Crystal, Symmetry, Method, Remark, Volume [Å³ per atom], experiment
ScTiVIr₂, I-4m2, r2SCAN meta-GGA, -, 17.8, -
ScPd₂Ga, P6₃/mmc, PET-MAD-S 1.6 (machine-learned potential), -, 16.9, ScPd2Ga (Fm-3m): volume = 15.97 Å³/atom (diffraction)
Pd₇SnPb₇, Pm, r2SCAN meta-GGA, -, 22.0, -
HfTaCrN₃, C2/m, HSE06 hybrid DFT, doubtful, 10.6, -
Rh4Fe, I4/mmm, GGA-PBEsol, -, 13.1, -
Sr₄Ni₄Sn₇Si, Cm, SevenNet-0 (machine-learned potential), -, 24.1, -
Mn₄PSbAs₂, Cm, r2SCAN meta-GGA, doubtful: this method may have relaxed the cell to another structure than the given one, 17.8, -
Ru₃RhPt₂, P3m1, GGA-PBEsol, -, 14.0, -
MnCoPt₂Pd₂Ni₁₀, I4/mmm, MACE-MPA-0 (machine-learned potential), -, 12.4, -
AgGaTe₂, Pmn2₁, PET-OMat-S (machine-learned potential), -, 32.1, AgGaTe2 (I-42d): volume = 29.51 Å³/atom (diffraction)
SrRuFeO₆, P312, r2SCAN meta-GGA, -, 13.1, -
La3IrO7, Cmcm, HSE06 hybrid DFT, -, 14.5, -
V₂Co₅Ni, I4/mmm, SevenNet-l3i5 (machine-learned potential), -, 10.9, -
K₂CuVS₄, Fddd, r2SCAN meta-GGA, -, 24.8, -
FePtCuNi2, Pm, MACE-MPA-0 (machine-learned potential), -, 12.6, -
Rb₂TlAs, Amm2, vdW-DF3-opt1, -, 38.3, -
V₂WSiGe₅, P1, MACE-MPA-0 (machine-learned potential), -, 14.5, -
KInIBr₂, P1, HISS+SOC, -, 39.4, -
In₂ZrF₆, C2/m, HSE06 hybrid DFT, -, 21.2, -
Ca₂Ir₂Ni, Immm, PET-OMat-S (machine-learned potential), -, 20.2, -
Zn₄TeS₃, P-43m, r2SCAN+rVV10, -, 21.4, -
Co₅GaB₂, Immm, r2SCAN meta-GGA, doubtful: it relaxed to a cell whose proportions differ from the given one's by over 8%, 9.9, -
Fe₄Co₅, I4/mmm, EAM (force field), -, 11.3, -
EuRhAl4Ge2, P4/mmm, GGA-PBEsol, -, 18.2, -
W3P2N, P-62c, SevenNet-l3i5 (machine-learned potential), -, 12.7, -
Ti₂Sn, P6₃/mmc, GGA-PBEsol, -, 17.7, volume = 17.81 Å³/atom (diffraction)
Cd₂SiGeP₄, I-4, MS1, -, 22.0, -
TeS₂, C2, rev-vdW-DF2, doubtful: it relaxed to a cell whose proportions differ from the given one's by over 8%, 25.6, -
RbSrCl2Br, P4/mbm, r2SCAN meta-GGA, -, 35.4, -
HfNiSi₂, P2₁/m, PET-OMat-S (machine-learned potential), -, 14.5, -
Au₃GeSb, P-1, r2SCAN meta-GGA, doubtful, 21.6, -
Y₂Pd₅Ge₂, P4/mmm, GGA-PBEsol, -, 17.3, -